Simulation summary

## ZrSiC<sub>2</sub> in R3m, +4.5% biaxial strain in the (0001) plane
PBE0 results
calculated direct band gap: 2.708 eV

## W<sub>2</sub>MoSi<sub>6</sub> in C222
r2SCAN results
volume per atom: 13 Å3/atom

## ScAlP<sub>2</sub> in P3m1, at 4 GPa
PBE results
minimum optical phonon frequency ω<sub>min</sub> at the Γ point (imaginary modes negative): 60.14 1/cm
mean clamped-ion dielectric constant: 8.883
isotropically averaged refractive index n(λ → ∞): 2.981

## Cd<sub>3</sub>S<sub>2</sub>Se in C2
MACE-MPA-0+D3(BJ) (machine-learned potential) results
remark: doubtful
E<sub>f</sub>: -0.6 eV/atom

## ordered Cd<sub>0.25</sub>Zn<sub>0.75</sub>O, 2D sheet
HSE06@PBE results
calculated energy band gap: 2.6 eV

## HfSn<sub>2</sub>S<sub>5</sub>Se, 2D sheet, -1.5% biaxial strain in its plane
SCAN results
remark: doubtful
ionization potential: 6.6 eV

## γ′-Fe<sub>4</sub>C, +2.4% uniaxial strain along [110], other dimensions held
PBE results
average distance from each atom to its closest neighbor: 2.046 angstrom
shortest Fe–X distance (X in the first shell): 1.881 angstrom
largest Fe–ligand distance in the first coordination shell: 2.724 angstrom

## Y<sub>2</sub>AgGa in P4/mmm
PBEsol results
K<sub>0</sub>: 73 GPa

## CaMgB<sub>8</sub> in Pmn2<sub>1</sub>, -1.5% biaxial strain in the (001) plane, other dimensions held
PET-OMat-S (machine-learned potential) results
strain energy E<sub>s</sub>: 5.036 meV/atom
avg. in-plane stress (+ = tension): -5.931 GPa

## HfSnSi<sub>2</sub>O<sub>8</sub> in I-4m2, -3.6% biaxial strain in the (001) plane, other dimensions held
HSE06@PBE results
calculated direct band gap: 5.295 eV

## germanium selenide in P6<sub>3</sub>mc, at 2 GPa
PET-OMAD-S (machine-learned potential) results
volume per atom: 26 Å3/atom
measured: GeSe (Pnma) at ambient pressure: volume = 22.91 Å³/atom (diffraction)

## TiPtSiGe in Pmn2<sub>1</sub>, +3% uniaxial strain along [100]
r2SCAN results
volume per atom: 16 Å3/atom

## InGa<sub>2</sub>P<sub>3</sub> in P6<sub>3</sub>mc
r2SCAN results
θ<sub>D</sub> from elastic constants: 384.7 K

## PtH4 in I41md
PBEsol results
length of lattice vector a: 5.270 angstrom
lattice parameter c: 5.572 angstrom
ρ: 8.547 g/cm3
average distance from each atom to its closest neighbor: 1.614 angstrom
shortest Pt–X distance (X in the first shell): 1.563 angstrom
largest Pt–ligand distance in the first coordination shell: 1.837 angstrom

## ordered ZrSe<sub>1.5</sub>S<sub>0.5</sub>, 2D sheet, +1.5% biaxial strain in its plane
GFN1-xTB (tight binding) results
directionally averaged hole effective mass (harmonic mean): 0.473 mₑ
strain energy E<sub>s</sub>: 3.725 meV/atom
mean in-plane 2D stress (positive = tensile): 0.902 N/m

## VSnS4 in C2/m
PBE+D3(BJ) results
electronic DOS in a window of about ±0.2 eV centered on the Fermi energy: 0.437 states/eV per atom
spin polarization near the Fermi level: 57.84 %
maximum site-projected spin moment: 0.774 Bohr magnetons

## NaCl-type lanthanum antimonide, +1.5% biaxial strain in the (001) plane, other dimensions held
PBE results
calculated energy band gap: 0.0 eV
measured: unstrained LaSb (NaCl type, Fm-3m): band gap = 0 eV (a metal, no gap)

## InGaO<sub>3</sub> in R-3, +0.5% biaxial strain in the (0001) plane
r2SCAN results
directionally averaged hole effective mass (harmonic mean): 1.932 mₑ
strain energy E<sub>s</sub>: 0.617 meV/atom
avg. in-plane stress (+ = tension): 1.940 GPa

## PtPd2 in I4/mmm
SevenNet-0 (machine-learned potential) results
volume per atom: 16 Å3/atom

## VWS3Se in P3m1, no. 156, +2% axial strain in the [11-20] direction
PBE+D3(BJ) results
electronic DOS in a window of about ±0.2 eV centered on the Fermi energy: 0.246 states/eV per atom
spin polarization near the Fermi level: -34.75 %
maximum site-projected spin moment: 0.663 Bohr magnetons
strain energy E<sub>s</sub>: 4.020 meV/atom
stress along the uniaxial loading direction (positive for tension): 3.560 GPa

## zinc selenide
PBE+D3(BJ) results
E<sub>f</sub>: -0.7 eV/atom
measured: formation enthalpy = -163 kJ/mol (298 K)

## ordered AlSe<sub>0.75</sub>S<sub>0.25</sub> in P3m1
PET-OMat-S+D3(BJ) (machine-learned potential) results
E<sub>f</sub>: -0.7 eV/atom

## ZrSnS<sub>3</sub>Se in P3m1
optB86b-vdW results
remark: doubtful: it includes the strain energy of another functional's geometry
E<sub>f</sub>: -1.1 eV/atom

## HfSnVTe<sub>6</sub> in P3m1
PBE+D3(BJ) results
ρ: 7.380 g/cm3
average distance from each atom to its closest neighbor: 2.839 angstrom
length of lattice vector a: 3.905 angstrom
lattice parameter c: 18.97 angstrom
mean distance d<sub>avg</sub> of the 6 nearest atoms from the Sn site: 2.913 angstrom